DFT results

crystal, symmetry, case, method, remark, result, lab value
zinc-blende ZnS, -, -, DFT-PBEsol, -, volume 19.2 Å³ per atom, volume = 19.84 Å³/atom (diffraction)
Mo2CSi, P-6m2, -, DFT-PBEsol, without LO-TO splitting, highest phonon wavenumber at q = 0 (without LO–TO splitting) 609 1/cm, -
TiAlCu2, P4mm, on the lattice of TiCoCu2, optB88-vdW, -, D(E) averaged from about 0.2 eV below to about 0.2 eV above EF 0.549 states/eV per atom; avg. Fermi velocity vF 3.594 10⁵ m/s, -
CsCl-type ZrRu, -, "+3% biaxial strain in the (001) plane, other dimensions held", DFT-PBE, -, "D(E) averaged from about 0.2 eV below to about 0.2 eV above EF 0.330 states/eV per atom; ħω_p (directional average) 4.289 eV; unscreened plasma energy in the basal plane 4.258 eV; free-carrier plasma energy in the c direction 4.349 eV; bulk resistivity × MFP, directional mean 18.85 10⁻¹⁶ Ω m²; resistivity–mean free path product in the basal plane 18.76 10⁻¹⁶ Ω m²", -
InGa2AlAs4, P-4m2, on the lattice of InGa2AlP4, PBE+D3, -, me* 0.08 m0, -
W2RuCu, I4/mmm, -, DFT-PBE, -, formation energy from the elements 0.26 eV/atom, -
PbFCl-type CaFCl, -, "+3% biaxial strain in the (001) plane, other dimensions held", DFT-PBEsol, -, me* 0.68 m0, -
L12 Pt3In, Pm-3m, -, SCAN, -, D(E) averaged from about 0.2 eV below to about 0.2 eV above EF 0.660 states/eV per atom; avg. Fermi velocity vF 4.144 10⁵ m/s, -
indium(II) telluride, Fm-3m, -, PBE+D3(BJ), -, D(E) averaged from about 0.2 eV below to about 0.2 eV above EF 0.464 states/eV per atom; avg. Fermi velocity vF 9.983 10⁵ m/s, -
zinc-blende GaP, F-43m, at 0.5 GPa, DFT-PBEsol, -, me* 0.32 m0, "GaP (F-43m): electron mass = 0.25 m_e (n-type, cyclotron mass, B along [100], pulsed-field cyclotron resonance)"
zinc-blende SnGe, -, "+1.6% biaxial strain in the (001) plane, other dimensions held", DFT (r2SCAN), -, D(E) averaged from about 0.2 eV below to about 0.2 eV above EF 0.022 states/eV per atom; total energy per atom referenced to zero strain 5.078 meV/atom; average of the two in-plane principal stresses (tension taken as positive) 1.842 GPa, -
Föppl-structure dilithium peroxide, -, "+3% biaxial strain in the (11-20) plane, other dimensions held", DFT-PBEsol, -, mean NN distance 1.801 Å; minimum first-shell distance around Li 1.981 Å; first-shell Li bond distance (max.) 2.227 Å, -